DFT results

Calculations on TaTi3Si4 (Pmmm) (+1% (100) biaxial strain) with DFT (PBE) yield a longest distance from Ti to its first shell of neighbours of 2.954 Å and a strain normal to the (100) plane of -0.907 %.

Calculations on Nb6CN2 (P312) with PET-MAD-S 1.6 (machine-learned potential) yield a shear modulus (Hill average) of 82.26 GPa, a Young's modulus (Hill average) of 219.1 GPa, an elastic constant C11 of 317.8 GPa, an elastic constant C12 of 148.5 GPa, an elastic constant C13 of 175.2 GPa and an elastic constant C33 of 317.6 GPa.

Calculations on AlGa2N3 (Cc) (-1.5% uniaxial strain along [100], other dimensions held) with PBE0@PBE yield a calculated band gap of 4.55 eV. Experiment gives AlGa2N3 (alloy, P63mc) a band gap of 4.09 eV (film, photoluminescence peak).

With DFT (LDA), we obtain for a sheet of CuBr an electron affinity of 3.80 eV.

Calculations on HfZrVS6 (P3m1) with DFT (PBEsol) (remark: doubtful: it includes the strain energy of another functional's geometry) yield a formation energy of -1.39 eV per atom.

With DFT (r2SCAN), we obtain for Mn2SeSO8 (Amm2) (+2% biaxial (001) strain at constant perpendicular cell length) a hole mass (harmonic mean over directions) of 1.234 m_e, a largest spin moment on one atom of 4.586 μB and a mean in-plane stress, positive in tension of 3.166 GPa.

With DFT (LDA), we obtain for ScBi2SbTe6 (R3m) a hole mass (harmonic mean over directions) of 0.120 m_e.

With DFT (PBE), we obtain for MgZn5O6 (R3) a lattice constant a of 5.684 Å, a lattice constant c of 15.82 Å, a density of 5.031 g/cm³, a mean distance to the nearest neighbour of 1.993 Å, a shortest distance from Zn to its first shell of neighbours of 1.997 Å and a longest distance from Zn to its first shell of neighbours of 2.017 Å.